{"formula": "Ti3Ge2Si4", "sg": "C222", "xc": "WC", "remark": "doubtful: it includes the strain energy of another functional's geometry", "formation energy [eV per atom]": -0.56}
{"formula": "Ga4 In2 P1 Sb5", "sg": "#6", "case": "Sb_In^0 (next to 1 P and 3 Sb), 24-atom cell", "xc": "PBEsol", "mean density of states in a window of roughly ±0.4 eV centred on E_F [states/eV per atom]": 0.167}
{"formula": "ordered PbSe0.625S0.375", "case": "2D sheet", "xc": "revTPSS", "computed bandgap energy [eV]": 1.47}
{"formula": "Cu3TaSe2S2", "sg": "Cmm2", "xc": "PBE", "formation energy [eV per atom]": -0.58}
{"formula": "C2 Ir1 Y1", "sg": "#38", "xc": "PBE", "volume per atom [Å³ per atom]": 13.6}
{"formula": "Al1 As1 Ni2(010) slab", "sg": "#26", "case": "5.7 Å film", "xc": "PBE", "mean density of states in a window of roughly ±0.2 eV centred on E_F [states/eV per atom]": 0.638}
{"formula": "coloradoite (mercury telluride)", "xc": "PBE+D3", "volume per atom [Å³ per atom]": 35.8, "expt.": "volume 34.01 Å³/atom (diffraction)"}
{"formula": "Al2 N1 P1", "sg": "#8", "case": "Ge_P, under -2.25% of biaxial strain in the (10-10) plane (on the ordered crystal's own axes), 1 in 8", "xc": "PBE", "a [Å]": 6.197, "b-axis length [Å]": 3.411, "length of lattice vector c [Å]": 5.664, "average distance from the impurity site to the 4 nearest atoms [Å]": 2.351, "relative change in volume per atom [%]": 0.871}